Computed values

MgCu2I4 (I-42m)
functional: hybrid DFT (HSE06)
calculated band gap: 3.32 eV

tetragonal MnOF (P41212)
functional: hybrid DFT (HSE06)
remark: not the ground state
largest spin moment on one atom: 3.553 μB

18R-ZnS (R3m)
functional: hybrid DFT (HSE06)
reflectance at 589 nm: 17.18 %
refractive index at 589 nm: 2.416
refractive index at 193 nm: 3.124
extinction coefficient at 193 nm: 1.091
observed: ZnS (phase not stated): refractive index = 2.36 (optical region)

monoclinic Co4AsP3Se4 (Cm)
functional: PET-MAD-S 1.6 (machine-learned potential)
lowest optical phonon at the zone centre (negative if imaginary): 147.9 cm⁻¹

monoclinic C2F3N (P21/c), at p = 1.5 GPa
functional: HSE06+D3(BJ)
calculated smallest direct gap: 8.638 eV

Pb2LaNbO6 (C2/m)
functional: vdW-DF2
volume: 16.6 Å³/atom

LaZnHfAs3 (P21/m), -1.2% uniaxial strain along [001]
functional: DFT (r2SCAN)
density of states within about 0.4 eV of the Fermi level: 0.114 states/eV per atom
energy relative to the unstrained cell: 1.076 meV/atom
uniaxial stress, positive in tension: -1.250 GPa

orthorhombic URe2, +1% isotropic strain within the (001) plane
functional: TASK
density of states within about 0.4 eV of the Fermi level: 1.393 states/eV per atom

rhombohedral CaSc2FeS6 (R-3)
functional: WC
density of states within about 0.2 eV of the Fermi level: 0.538 states/eV per atom
spin polarisation near the Fermi level: -89.60 %
largest spin moment on one atom: 1.549 μB

KRuO3 (R-3), +4.5% biaxial strain in the (0001) plane, other dimensions held
functional: MACE-MPA-0 (machine-learned potential)
energy relative to the unstrained cell: 47.50 meV/atom
mean in-plane stress, positive in tension: 10.15 GPa

tetragonal RuFe3Ga4 (P4/mmm)
functional: DFT (PBEsol)
bulk modulus: 200 GPa

monoclinic molybdic anhydride (Cc)
functional: PET-OMAD-S (machine-learned potential)
volume: 13.7 Å³/atom
observed: MoO3 (Pnma): volume = 12.68 Å³/atom (diffraction)

orthorhombic Hf7AlC2N2 (Pmm2)
functional: SCAN
remark: doubtful: it includes the strain energy of another functional's geometry
formation energy: -0.92 eV/atom

monoclinic NiGeF4 (C2/c), at p = 3 GPa
functional: DFT-LDA
largest spin moment on one atom: 1.652 μB

orthorhombic Ta5Rh (Cmmm), +1% [100] uniaxial strain
functional: r²SCAN+D3(BJ)-ATM
density of states within about 0.2 eV of the Fermi level: 0.681 states/eV per atom
energy relative to the unstrained cell: 0.802 meV/atom
uniaxial stress, positive in tension: 1.583 GPa

hexagonal Ni3Fe (P63/mmc)
functional: optPBE-vdW
magnetic moment: 1.13 μB/atom
observed: Fe0.25Ni0.75 (Pm-3m): saturation moment per atom = 1.22 μB (single crystal, 300 K, atomically ordered, volume magnetization)